Pb2SbBr (P4/mmm) was studied in PET-MAD-S 1.6 (machine-learned potential) (remark: without LO-TO splitting), where its highest zone-center phonon equals 98 cm⁻¹.
InAlS3 (P63/mmc) ([11-20] axis strained uniaxially by +1%) was studied in GGA-PBEsol (remark: without LO-TO splitting), where its highest zone-center phonon equals 446 cm⁻¹.
Within PET-OMat-S+D3(BJ) (machine-learned potential), Cs2SrZnBr6 (I4/m) (remark: without LO-TO splitting) is found to have a highest zone-center phonon of 172 cm⁻¹.
TaNbN2 (P-6m2) was studied in optB88-vdW (remark: without LO-TO splitting), where its highest zone-center phonon equals 604 cm⁻¹.
Within MACE-MPA-0+D3(BJ) (machine-learned potential), GaAlS3 (C2/m) (remark: without LO-TO splitting) is found to have a highest zone-center phonon of 387 cm⁻¹.
Mg2ZnPb2 (P2/c) was studied in PET-OMAD-S (machine-learned potential) (remark: doubtful: it relaxed to a cell whose proportions differ from the given one's by over 8%; without LO-TO splitting), where its highest zone-center phonon equals 213 cm⁻¹.
Within GGA-PBE, rock-salt SrS (Fm-3m) (remark: without LO-TO splitting) is found to have a highest zone-center phonon of 173 cm⁻¹. When SrS (Fm-3m) is measured, the zone-centre TO phonon is 185 cm⁻¹.
Within GGA-PBEsol, β′-NbRu (remark: without LO-TO splitting) is found to have a highest zone-center phonon of 157 cm⁻¹.
TiS2 (P-3m1) ((0001)-plane biaxial strain: +3%, cell clamped out of plane) was studied in PBE+D3(BJ) (remark: without LO-TO splitting), where its highest zone-center phonon equals 352 cm⁻¹.
CaCu2Si2 (I4/mmm) (at 8 GPa) was studied in DFT-LDA (remark: without LO-TO splitting), where its highest zone-center phonon equals 470 cm⁻¹.
Within GGA-PBEsol, a sheet of InTe (remark: without LO-TO splitting) is found to have a highest zone-center phonon of 206 cm⁻¹.
A sheet of HfSTe (+1% biaxial strain in its plane) was studied in GGA-PBEsol (remark: without LO-TO splitting), where its highest zone-center phonon equals 289 cm⁻¹.
LiPtAl2 (Fm-3m) was studied in PET-OMAD-S (machine-learned potential) (remark: without LO-TO splitting), where its highest zone-center phonon equals 418 cm⁻¹.
Co4CdB4Pb (Cmmm) was studied in PET-OMat-S (machine-learned potential) (remark: without LO-TO splitting), where its highest zone-center phonon equals 896 cm⁻¹.
ordered Mg0.5Zn0.5O (P3m1) (-3% strain along [0001], no Poisson relaxation) was studied in rigid-ion Morse (force field) (remark: without LO-TO splitting), where its highest zone-center phonon equals 654 cm⁻¹.
B2 NiAl (Pm-3m) (+2.4% uniaxial strain along [001]) was studied in GGA-PBEsol (remark: without LO-TO splitting), where its highest zone-center phonon equals 302 cm⁻¹.
Within GGA-PBEsol, Si2CO6 (C222) (remark: without LO-TO splitting) is found to have a highest zone-center phonon of 1263 cm⁻¹.
Within MACE-MPA-0 (machine-learned potential), TiTaNbAl9 (Fmm2) (remark: without LO-TO splitting) is found to have a highest zone-center phonon of 372 cm⁻¹.
ordered Cd0.5Zn0.5O (R3m) (biaxially strained by +1.5% in the (10-10) plane) was studied in GGA-PBE (remark: without LO-TO splitting), where its highest zone-center phonon equals 500 cm⁻¹.
Within r²SCAN, ordered Ge0.5Si2.5N4 (Pm) (biaxially strained by -3.6% in the (100) plane) (remark: without LO-TO splitting) is found to have a highest zone-center phonon of 1123 cm⁻¹.
B1 MgS (biaxially strained by +1.5% in the (111) plane) was studied in GGA-PBEsol (remark: without LO-TO splitting), where its highest zone-center phonon equals 229 cm⁻¹. In experiments on unstrained MgS (Fm-3m), the highest zone-centre phonon is 240 cm⁻¹ (infrared spectroscopy).
HgZn4S4Se (R3m) was studied in Stillinger-Weber (force field) (remark: without LO-TO splitting), where its highest zone-center phonon equals 458 cm⁻¹.
ordered Ge0.75Si0.25 (P-6m2) ([0001] axis strained uniaxially by -1%) was studied in GGA-PBEsol (remark: without LO-TO splitting), where its highest zone-center phonon equals 459 cm⁻¹.
ordered GeTe0.5Se0.5 (Pmc21) (biaxially strained by +1.2% in the (001) plane) was studied in rVV10 (remark: without LO-TO splitting), where its highest zone-center phonon equals 197 cm⁻¹.
V2N (P-3m1) was studied in GGA-PBE (remark: without LO-TO splitting), where its highest zone-center phonon equals 603 cm⁻¹.
TiAu2 (I4/mmm) (biaxially strained by -0.8% in the (001) plane) was studied in MACE-MPA-0 (machine-learned potential) (remark: without LO-TO splitting), where its highest zone-center phonon equals 203 cm⁻¹.
Sr2ZrTiO6 (Amm2) was studied in MACE-MPA-0+D3(BJ) (machine-learned potential) (remark: without LO-TO splitting), where its highest zone-center phonon equals 792 cm⁻¹.
Co2CuAl2 (P3m1) was studied in MACE-MPA-0 (machine-learned potential) (remark: without LO-TO splitting), where its highest zone-center phonon equals 372 cm⁻¹.
Nb2O5 (Pbam) ([010] axis strained uniaxially by +1%) was studied in r²SCAN (remark: without LO-TO splitting), where its highest zone-center phonon equals 984 cm⁻¹. Experimentally, unstrained Nb2O5 (H, P2/m) has a highest zone-centre phonon of 995 cm⁻¹ (298 K).
WMoS2Se2 (P3m1) was studied in GFN1-xTB (tight binding) (remark: without LO-TO splitting), where its highest zone-center phonon equals 419 cm⁻¹.
Sc2O2S (I4/mmm) was studied in GGA-PBEsol (remark: without LO-TO splitting), where its highest zone-center phonon equals 626 cm⁻¹.
Within GGA-PBEsol, Mg4ZrN4 (P-43m) (remark: without LO-TO splitting) is found to have a highest zone-center phonon of 661 cm⁻¹.